{"formula": "Mn", "sg": "#229", "xc": "DFT (PBE)", "total magnetic moment per atom [μB per atom]": 0.82}
{"formula": "TiBiAl2O6", "sg": "R3", "case": "on the lattice of TiBiFe2O6", "xc": "DFT (PBEsol)", "mean nearest-neighbour (NN) spacing [angstrom]": 1.976, "avg. NN distance at the Al site (6 neighbors) [angstrom]": 1.998}
{"formula": "monoclinic BaBiO3", "sg": "#12", "xc": "RPBE", "remark": "doubtful", "D(E) averaged from about 0.2 eV below to about 0.2 eV above EF [states/eV per atom]": 0.089}
{"formula": "ZrGeO4", "sg": "Cmmm", "case": "+3% uniaxial strain along [100], other dimensions held", "xc": "DFT-LDA", "ΔE vs. the undeformed cell [meV per atom]": 12.94, "axial stress under uniaxial loading (tensile positive) [GPa]": 12.28}
{"formula": "lithium yttrium indium oxide Li2YInO4", "sg": "#119", "xc": "DFT (PBE)", "electron effective mass m* [m0]": 0.40}
{"formula": "cubic O3PbTi", "sg": "#221", "xc": "HSE06 hybrid DFT", "theoretical band gap Eg [eV]": 2.76}
{"formula": "GaAlS3", "sg": "Cm", "xc": "DFT-LDA", "reciprocal of the direction-averaged inverse hole effective mass [m0]": 0.944}
{"formula": "NaNb4O5F", "sg": "P4/mmm", "case": "-1% biaxial strain in the (001) plane", "xc": "optB88-vdW", "theoretical band gap Eg [eV]": 0.00}
{"formula": "Er3MnCo5 intermetallic", "sg": "#148", "xc": "DFT (PBE)", "heat of formation [eV per atom]": -0.04}
{"formula": "gadolinium iron indium oxide GdFeInO4", "sg": "#107", "xc": "DFT (PBEsol)", "theoretical band gap Eg [eV]": 0.00}
{"formula": "W3CrO12", "sg": "Pmmm", "xc": "r2SCAN meta-GGA", "remark": "doubtful: it includes the strain energy of another functional's geometry", "heat of formation [eV per atom]": -1.93}
{"formula": "indium iodide InI", "sg": "#63", "case": "pressure: 1.5 GPa", "xc": "r2SCAN meta-GGA", "maximum first-shell bond length around iodine [angstrom]": 3.401, "ΔV/V0 [%]": -7.508}
{"formula": "ordered Hf0.25Zr0.5Ti0.25Si", "sg": "#25", "xc": "r2SCAN meta-GGA", "heat of formation [eV per atom]": -0.51}
{"formula": "GeSi2C2Sn", "sg": "P3m1", "case": "+1.2% biaxial strain in the (0001) plane", "xc": "DFT (PBEsol)", "V/N [Å³/atom]": 15.7}
{"formula": "sodium yttrium copper sulfide NaY2CuS4", "sg": "#63", "case": "+1.5% [001] uniaxial strain, lateral dimensions fixed", "xc": "PBE0", "theoretical band gap Eg [eV]": 2.56}
{"formula": "orthorhombic CaTiO3", "sg": "Pnma", "case": "-0.5% uniaxial strain along [001]", "experiment": "unstrained CaTiO3 (Pnma): volume 11.17 Å³/atom (298 K, diffraction)", "xc": "WC", "V/N [Å³/atom]": 11.1}
{"formula": "B2InN3", "sg": "#156", "xc": "PET-OMat-S (machine-learned potential)", "c44 [GPa]": 103.6, "Hill-averaged Poisson ratio": 0.300, "vL (polycrystal) [km s⁻¹]": 7.852, "speed of sound (shear waves, polycrystal) [km s⁻¹]": 4.197, "ΘD (elastic) [K]": 673.4}
{"formula": "ordered Sn0.5Ge0.5O2", "sg": "#65", "case": "+3% isotropic strain within the (010) plane", "xc": "CHGNet 0.3.0 (machine-learned potential)", "V/N [Å³/atom]": 11.7}
{"formula": "Ba4NbS8Sb", "sg": "#12", "case": "under uniaxial strain of +2.4% in the [010] direction", "xc": "r2SCAN meta-GGA", "theoretical band gap Eg [eV]": 0.00}
{"formula": "tin lead silicide Sn6PbSi3", "sg": "#8", "case": "under uniaxial strain of -4.5% in the [100] direction", "xc": "SevenNet-l3i5 (machine-learned potential)", "V/N [Å³/atom]": 31.1}
{"formula": "Ti3Cu intermetallic", "sg": "#223", "xc": "EAM (force field)", "vL (polycrystal) [km s⁻¹]": 5.011, "speed of sound (shear waves, polycrystal) [km s⁻¹]": 2.249, "ΘD (elastic) [K]": 296.9}
{"formula": "PbSSeSn", "sg": "#25", "case": "shear strain of +1.2% between the [100] and [010] directions", "xc": "DFT-LDA", "remark": "doubtful", "ΔE vs. the undeformed cell [meV per atom]": 0.174, "τ [GPa]": 0.185}
{"formula": "B2GaP3", "sg": "#156", "xc": "MACE-MPA-0 (machine-learned potential)", "bulk elastic modulus [GPa]": 110}
{"formula": "antifluorite Li2S", "sg": "Fm-3m", "case": "-1% biaxial strain in the (001) plane", "experiment": "unstrained Li2S (cubic, Fm-3m): density 1.64 g/cm³ (298 K)", "xc": "DFT (PBEsol)", "density ρ [g/cm^3]": 1.713, "mean nearest-neighbour (NN) spacing [angstrom]": 2.436, "minimum first-shell distance around S [angstrom]": 2.436, "maximum first-shell bond length around sulfur [angstrom]": 2.436, "ε⊥ (normal to the (001) plane) [%]": 0.481}